compound & space group & system & measured & functional & remark & result \\
\hline
L12 Cu$_3$Au & - & - & - & r2SCAN+D3(BJ)+SOC & - & density of states within about 0.4 eV of the Fermi level 0.274 states/eV per atom \\
NiPtTi$_2$Si$_2$ & R3m & neutral titanium-site vacancy ($\mathrm{V_{Ti}}$) (10-fold site), 24-atom supercell, elemental reference states & - & GAM & - & defect formation energy 3.1 eV \\
potassium tetrafluoropalladate(II) & C2/m & (110) slab, film 5.0 angstroms in thickness & - & r2SCAN & - & electron affinity 2.3 eV \\
MAX-phase GaV$_2$C & - & - & a = 2.937, c = 12.875 Å (295 K, powder XRD) & r2SCAN & - & lattice constant a 2.917 Å; lattice constant c 12.78 Å \\
zircon gadolinium vanadate & - & calcium incorporated on the gadolinium sublattice ($\mathrm{Ca_{Gd}}$), 1 out of 6 & - & r2SCAN & - & net spin moment of the cell 34 μB; largest spin moment on one atom 6.933 μB \\
(100) GaPt$_2$YGe surface & P4/nmm & film 8.3 angstroms in thickness & - & BEEF-vdW & - & work function 4.4 eV \\
(010) BiRh$_6$Mg$_5$ surface & Cmmm & film 13.2 angstroms in thickness & - & PBEsol & - & surface energy 1.8 J/m2 \\
CoScCs$_2$Br$_6$ & P$\bar{3}$m1 & - & - & r2SCAN & - & net moment 0.2 μB/atom \\
LaPtPdGa2 & P4/nmm & (100) surface, 4.3 Å film & - & r2SCAN+SOC & doubtful & density of states within about 0.2 eV of the Fermi level 0.520 states/eV per atom \\
Ba2Pt3CuGe4 & P-4m2 & neutral Cu-on-Pt antisite (4-fold site), 30-atom cell & - & PBEsol & - & density of states within about 0.4 eV of the Fermi level 0.505 states/eV per atom \\
Au7Ag5 & C2/m & (010) surface, 13.0 Å film & - & r2SCAN & - & work function 4.7 eV \\
(10$\bar{1}$0) SrBa surface & P$\bar{3}$m1 & film 7.4 angstroms in thickness & - & WC & doubtful: it includes the strain energy of another functional's geometry & surface energy 0.4 J/m2 \\
In$_3$PtTi$_{12}$ & P4/mmm & neutral titanium-site vacancy ($\mathrm{V_{Ti}}$) (site 4 of 5), 32-atom supercell, elemental reference states & - & r2SCAN+SOC & doubtful: it includes the strain energy of another functional's geometry & defect formation energy 1.6 eV \\
Sr2MgS3 & P-3m1 & (10-10) surface, 14.0 Å film & - & LDA & doubtful: it includes the strain energy of another functional's geometry & surface energy 1.1 J/m2 \\
CuCs$_5$O$_2$Te & P4/mmm & mercury incorporated on the copper sublattice ($\mathrm{Hg_{Cu}}$), 1 out of 4 & - & HSE06 & - & computed widest gap near the Fermi level 1.337 eV; net spin moment of the cell 1 μB; largest spin moment on one atom 0.040 μB \\
In3Ga2As2Sb3 & I-4m2 & (100) surface, 6.6 Å film & - & HSE06 & - & computed smallest direct gap 0.580 eV \\